First-principles data

| formula | space group | case | theory | remark | result | measured |
|---|---|---|---|---|---|---|
| ordered SbSe$_{0.5}$S$_{1.5}$ | Cm, no. 8 | - | r2SCAN+D3(BJ) | - | calculated band gap 1.28 eV | - |
| Y2Zn2In | P4/mbm | neutral Zn-on-In antisite, 30-atom cell | r2SCAN+SOC | - | density of states within about 0.4 eV of the Fermi level 0.696 states/eV per atom | - |
| ordered W$_{0.25}$Mo$_{0.75}$S$_{0.5}$Se$_{1.5}$ | Pmm2, no. 25 | vanadium replacing Mo (site 2 of 3), 1 in 6 | rVV10 | - | substitution energy -0.03 eV | - |
| V3Ag4 | Fmmm | - | DFT (PBEsol) | doubtful: the cells may differ in a second way, such as a distortion that only some of them made, so their differences needn't come from the stated change | density of states within about 0.4 eV of the Fermi level 0.881 states/eV per atom | - |
| BaHCl | P4/nmm | - | PET-OMat-S (machine-learned potential) | - | elastic constant C44 17.86 GPa; Poisson's ratio (Hill average) 0.272; longitudinal speed of sound in a polycrystal 3.683 km/s; transverse speed of sound in a polycrystal 2.062 km/s; elastic Debye temperature 237.2 K | - |
| Li2SiTeO6 | R3 | Nb substituting for Te, 1 in 7 | hybrid DFT (HSE06) | - | lattice constant a 4.898 Å; lattice constant c 14.30 Å; mean distance from the doped site to its 6 nearest neighbours 1.966 Å; change in volume per atom 0.234 % | - |
| intermetallic Au$_3$Sn$_2$ | Fdd2, no. 43 | - | PET-OMat-S (machine-learned potential) | - | volume 21.7 Å³/atom | - |
| strontium magnesium arsenide (SrMg$_2$As$_2$) | P$\bar{3}$m1, no. 164 | (11$\bar{2}$0) facet, 13.2 Å film | MACE-MPA-0 (machine-learned potential) | - | surface energy 0.75 J/m2 | - |
| intermetallic LaYInGa | F$\bar{4}$3m, no. 216 | - | DFT (PBEsol) | - | elastic constant C44 48.87 GPa; Poisson's ratio (Hill average) 0.292; longitudinal speed of sound in a polycrystal 3.903 km/s; transverse speed of sound in a polycrystal 2.117 km/s; elastic Debye temperature 238.1 K | - |
| intermetallic NbNi$_2$ | I4/mmm, no. 139 | neutral Nb vacancy defect (Vac$_{Nb}$), 27-atom cell | HISS | - | density of states within about 0.4 eV of the Fermi level 0.488 states/eV per atom | - |
| barium silver arsenide (BaAg$_4$As$_2$) | P4$_2$/mnm, no. 136 | Se replacing As (Se$_{As}$), 1 in 8 | rev-vdW-DF2 | doubtful: it includes the strain energy of another functional's geometry | substitution energy -0.73 eV | - |
| (110) ordered CoIn$_{0.2}$Al$_{0.8}$ surface | P4/mmm, no. 123 | 6.0 Å film | hybrid DFT (HSE06) | - | calculated band gap 0.00 eV | - |
| intermetallic Hf$_3$Pt$_2$NiAl$_3$ | P31m, no. 157 | neutral Ni-on-Pt antisite (Ni$_{Pt}$), 27-atom cell | AM05 | - | density of states within about 0.4 eV of the Fermi level 0.401 states/eV per atom | - |
| sodium fluoride (NaF$_3$) | R$\bar{3}$m, no. 166 | (11$\bar{2}$0) facet, 7.4 Å film | HSE12 | - | ionization energy 9.76 eV | - |
| ordered Ga$_{0.2}$Al$_{0.8}$As$_{0.6}$Sb$_{0.4}$ | I$\bar{4}$m2, no. 119 | - | DFT (r2SCAN) | - | volume 25.4 Å³/atom | - |
| SnGe7 | P-4m2 | neutral Sn vacancy, 32-atom cell, Ge-rich | hybrid DFT (HSE06) | doubtful: it includes the strain energy of another functional's geometry | defect formation energy 3.12 eV | - |
| intermetallic BaAu$_2$AlSn | P4/nmm, no. 129 | neutral Sn-on-Au antisite (Sn$_{Au}$) (4-fold site), 30-atom cell, from the pure elements | optB88-vdW | doubtful: it includes the strain energy of another functional's geometry | defect formation energy 0.98 eV | - |
| LaY2In3Se6 | C2/m | - | DFT (r2SCAN) | - | bulk modulus 39 GPa | - |
| intermetallic ZrFeNi$_3$Pd | R3m, no. 160 | - | DFT (r2SCAN) | - | density of states within about 0.4 eV of the Fermi level 0.782 states/eV per atom; spin polarisation near the Fermi level -52.22 %; largest spin moment on one atom 3.153 μB | - |
| (10$\bar{1}$1) intermetallic RuRh$_4$ surface | R$\bar{3}$m, no. 166 | 6.9 Å film | OFR2 | doubtful: it includes the strain energy of another functional's geometry | surface energy 2.75 J/m2 | - |
| GeSc$_2$Te$_4$ | I$\bar{4}$, no. 82 | - | DFT (r2SCAN) | - | elastic constant C44 4.48 GPa; Poisson's ratio (Hill average) 0.395; longitudinal speed of sound in a polycrystal 2.421 km/s; transverse speed of sound in a polycrystal 1.009 km/s; elastic Debye temperature 101.6 K | - |
| (100) intermetallic Sr$_2$Pd surface | I4/mcm, no. 140 | 11.1 Å film | hybrid DFT (HSE06) | - | density of states within about 0.2 eV of the Fermi level 0.432 states/eV per atom | - |
| (010) intermetallic ZrIr$_6$Al$_5$ surface | Cmmm, no. 65 | 6.3 Å film | DFT (LDA) | - | work function 5.05 eV | - |
| (110) ordered GaP$_{0.5}$As$_{0.5}$ surface | Pca2$_1$, no. 29 | 9.6 Å film | DFT (PBEsol) | - | ionization energy 4.84 eV | - |
| silver aluminum diselenide (AgAlSe$_2$) | Pna2$_1$, no. 33 | - | r2SCANh | - | calculated band gap 2.51 eV | AgAlSe2 (I-42d): band gap = 2.55 eV |
| Ir2PtCo3 | P4/mmm | - | DFT (PBEsol) | - | lattice constant a 2.630 Å; lattice constant c 10.74 Å; density 16.90 g/cm³; mean distance to the nearest neighbour 2.568 Å; mean distance from Co to its 12 nearest neighbours 2.598 Å | - |
| strontium lead oxide (Sr$_3$PbO$_4$) | Pm$\bar{3}$m, no. 221 | - | SevenNet-0 (machine-learned potential) | - | shear modulus (Hill average) 38.23 GPa; Young's modulus (Hill average) 97.80 GPa; highest zone-centre vibration of the computed cell 243.6 cm⁻¹; Poisson's ratio (Hill average) 0.279; longitudinal speed of sound in a polycrystal 4.482 km/s; transverse speed of sound in a polycrystal 2.481 km/s | - |
| (100) intermetallic LaRhGa$_3$ surface | I4mm, no. 107 | 4.3 Å film | DFT (PBEsol) | - | work function 3.99 eV | - |
| calcium aluminum selenide (CaAl$_2$Se$_4$) | - | (100) thin film, about 7 Å thick (on the ordered crystal's own axes) | TASK | - | calculated smallest direct gap 4.802 eV | - |
| (001) intermetallic NbRh$_8$ surface | I4/mmm, no. 139 | 3.8 Å film | HSE12s | - | density of states within about 0.2 eV of the Fermi level 1.141 states/eV per atom | - |
| (11$\bar{2}$0) intermetallic La$_4$Zn$_3$Ga surface | R$\bar{3}$m, no. 166 | 5.2 Å film | hybrid DFT (HSE06) | doubtful: it includes the strain energy of another functional's geometry | surface energy 0.87 J/m2 | - |
| tungsten indium oxide (WInO$_4$) | P$\bar{3}$m1, no. 164 | - | DFT (r2SCAN) | - | calculated band gap 3.96 eV | - |